First-principles data

Sr2OBr2 [Cmmm], on the lattice of Ba2OBr2 by HSE06@PBE → computed E_g^dir 4.291 eV
Ba2TiOF6 [Cc, monoclinic], uniaxial strain ∥ [010]: +3%, transverse dimensions constant by DFT-PBEsol → computed E_g^dir 3.944 eV
SbFeO3 [R3c, rhombohedral] by DFT-PBEsol (remark: doubtful) → computed E_g^dir 0.998 eV
In2PAs [P-4m2, tetragonal], P = 1 GPa by GW (G₀W₀@PBE) → computed E_g^dir 0.707 eV
rock-salt BaS [Fm-3m], +2% uniaxial strain along [001], other dimensions held by hybrid DFT (HSE06) → computed E_g^dir 3.336 eV; vs lab value: unstrained BaS (NaCl type, Fm-3m): smallest direct gap 3.94 eV (single crystal, 2 K, direct gap at X point)
Zr3HfO8 [P-4m2, tetragonal], (001) plane strained biaxially by +2.25% by GW (G₀W₀@PBE) → computed E_g^dir 5.265 eV
cubic perovskite BaTiO3 by GW (G₀W₀@PBE) → computed E_g^dir 3.088 eV; vs lab value: band gap 3.41 eV (thermal gap from high-temperature equilibrium conductivity (above 600 C), conductivity minimum vs PO2)
Pb3Nb2O8 [C2, monoclinic] by hybrid DFT (HSE06) → computed E_g^dir 4.622 eV
TiSiO4 [P2/c, monoclinic], P = 8 GPa by DFT-PBE → computed E_g^dir 2.745 eV
h-BN [P63/mmc], +2.4% uniaxial strain along [11-20] by SCAN → computed E_g^dir 3.948 eV; vs lab value: BN (hexagonal (layered), P63/mmc): smallest direct gap 6.42 eV (film, 300 K, photocurrent excitation spectroscopy)
ScInO3 [P6_3/mmc, hexagonal], keeping the ScGaO3 lattice by DFT-PBEsol → computed E_g^dir 3.124 eV
MgZn2Te3 [P3m1] by PBE0 → computed E_g^dir 2.794 eV
2H-SiC [P63mc], -1% biaxial strain in the (0001) plane by HSE06@PBE → computed E_g^dir 5.217 eV; vs lab value: unstrained SiC (3C, F-43m): smallest direct gap 6.0 eV (298 K)
Al3PAs2 [Imm2] by DFT-PBE → computed E_g^dir 1.618 eV
Al4PAs2Sb [Pm, monoclinic], (010) plane strained biaxially by -2.25% by GW (G₀W₀@PBEsol) → computed E_g^dir 1.436 eV
FePdAs2Se2 [P2_1, monoclinic], P = 5 GPa by RPBE → computed E_g^dir 0.576 eV